First-principles data

When tetragonal BiOI [No. 139] is calculated with r²SCAN+rVV10, the average volume per atom is 27.2 Å3/atom. As measured, BiOI (P4/nmm) has a volume of 24.16 Å³/atom (diffraction).